Computed values

Within PET-MAD-S 1.6 (machine-learned potential), Sn (Fd-3m) (at 8 GPa) is found to have a mean atomic volume of 30.8 Å3/atom. Experiment gives Sn (Fd-3m) at ambient pressure a volume of 34.19 Å³/atom (diffraction).

monoclinic CuSbS$_2$ (C2/m) was studied in PET-MAD-S 1.6 (machine-learned potential), where its mean atomic volume equals 18.9 Å3/atom. In experiments on CuSbS2 (Pnma), the volume is 20.69 Å³/atom (diffraction).